{"compound": "fcc Ir", "space_group": "Fm-3m", "lab value": "bulk modulus 355 GPa", "method": "r²SCAN", "B_0 [GPa]": 378}
{"compound": "elemental chlorine (Cl)", "space_group": "Cmce, orthorhombic", "system": "at 2 GPa", "lab value": "Cl2 (solid, Cmce) at ambient pressure: density 2.03 g/cm³ (solid state)", "method": "PBE+D3(BJ)", "density [g/cm3]": 2.386, "mean nearest-neighbor separation [Å]": 2.253, "average of the 3 shortest interatomic distances from the Cl site [Å]": 2.654}
{"compound": "NbAlCoNi", "space_group": "Pmmm, orthorhombic", "method": "GGA-PBE", "ΔH_f [eV atom⁻¹]": -0.31}
{"compound": "ordered CdS0.5Se0.5", "space_group": "R3m, rhombohedral", "method": "HSE06@PBE", "computed minimum vertical band gap [eV]": 1.521}
{"compound": "RbV2O5", "space_group": "Pmmn", "method": "GGA-PBEsol", "net spin moment [μB per atom]": 0.12}
{"compound": "YAuO2", "space_group": "P63/mmc, hexagonal", "system": "+3% biaxial strain in the (0001) plane", "method": "GGA-PBE", "static dielectric constant": 13.8}
{"compound": "TiNb2TaC4", "space_group": "P2/m, monoclinic", "method": "WC", "remark": "doubtful: it includes the strain energy of another functional's geometry", "ΔH_f [eV atom⁻¹]": -0.76}
{"compound": "ordered Mo2Se0.5S0.5", "space_group": "P3m1, trigonal", "method": "PET-OMAD-S (machine-learned potential)", "remark": "doubtful: it includes the strain energy of another functional's geometry", "ΔH_f [eV atom⁻¹]": 0.07}
{"compound": "Zn2SiMoO7", "space_group": "Cm", "method": "MACE-MPA-0 (machine-learned potential)", "remark": "without LO-TO splitting", "highest Γ-point phonon frequency [cm⁻¹]": 935}
{"compound": "Mg2Mn3O5", "space_group": "C2/m, monoclinic", "method": "PBE+U", "cell volume per atom [A^3/atom]": 10.7}
{"compound": "diantimony tritelluride (Sb2Te3)", "space_group": "R-3m, rhombohedral", "system": "at 4 GPa", "lab value": "Sb2Te3 (rhombohedral, R-3m) at ambient pressure: highest zone-centre phonon 165 cm⁻¹ (Raman spectroscopy)", "method": "PET-MAD-S 1.6+D3(BJ) (machine-learned potential)", "remark": "without LO-TO splitting", "highest Γ-point phonon frequency [cm⁻¹]": 186}
{"compound": "cobaltous chloride (CoCl2)", "system": "2D slab", "method": "GGA-PBEsol", "average in-plane Young's modulus of the sheet [N/m]": 16.35, "largest atomic spin magnetic moment [μB]": 2.430}